RuMo2 in P-3m1 | MACE-MPA-0 (machine-learned potential) | formation energy per atom: 0.17 eV per atom
tetragonal In₂PAs in No. 115 | HSE06@PBE | computed band gap Eg: 0.77 eV
tetragonal LaOBiS₂ | r2SCAN+rVV10 | computed band gap Eg: 1.09 eV; vs measured: band gap 1.1 eV (layered BiS2-type, ceramic, 300 K, ultraviolet photoemission)
cubic bismuth antimonide in No. 225 | MACE-MPA-0 (machine-learned potential) | formation energy per atom: 0.02 eV per atom